DFT-PBEsol gives ordered Hf0.5Ti0.5N in #156 a calculated energy gap of 0.00 eV.

DFT (LDA) gives LiCuH2 in #166 (initial symmetry R-3m) a calculated energy gap of 0.51 eV.

DFT-PBE predicts that Li6ZnO4 in #137 has a calculated energy gap of 3.60 eV.

DFT-PBEsol gives In3GaAsBi3 in #25 (in the In3GaAsSb3 lattice) a calculated energy gap of 0.00 eV.

DFT-PBEsol gives W3MoS4Te4 in Pm (+3% uniaxial strain along [010]) a calculated energy gap of 0.00 eV.

GW (G0W0 from PBEsol) gives zinc-blende boron monophosphide in #216 (biaxial ε_∥ = +1.5%, (001) plane) a calculated energy gap of 1.64 eV. Experiment gives unstrained BP (F-43m) a band gap of 2.0 eV (300 K).

DFT-PBEsol gives GaAl3O6 in R-3 (R-3 order with 12% unlike pairs) a calculated energy gap of 4.81 eV. In the lab, GaAl3O6 (alloy, R-3c) shows a band gap of 7.88 eV (film, XPS energy-loss onset).

HSE06@PBE gives Pb3Cl5Br in #36 (4.5 GPa) a calculated energy gap of 3.63 eV.

TPSS predicts that Ir2TlGe2 in #164 (in the Ir2TlSi2 lattice) has a calculated energy gap of 0.00 eV.

DFT-PBEsol predicts that a sheet of SnSe2 has a calculated energy gap of 0.73 eV.

DFT-PBE predicts that InGa2P2As in #44 has a calculated energy gap of 0.70 eV.

DFT-PBE predicts that Gd2AuSn4 in #115 has a calculated energy gap of 0.00 eV.

DFT-HSE06 gives TiWO5 in #31 (biaxial ε_∥ = +1.6%, (001) plane) a calculated energy gap of 2.74 eV.

GW (G0W0 from LDA) gives rock-salt SrS in Fm-3m a calculated energy gap of 4.24 eV. Experiment gives it a band gap of 4.1 eV (298 K).

PBE+D3(BJ) predicts that magnesium dibromide in #166 has a calculated energy gap of 4.40 eV. Experimentally, MgBr2 (P-3m1) has a band gap of 8.2 eV.

GW (G0W0 from PBE) predicts that KSrCO3F in #187 has a calculated energy gap of 6.80 eV. In experiments on KSrCO3F (P-6m2), the optical gap is 6.36 eV (single crystal, UV transmission cut-off wavelength).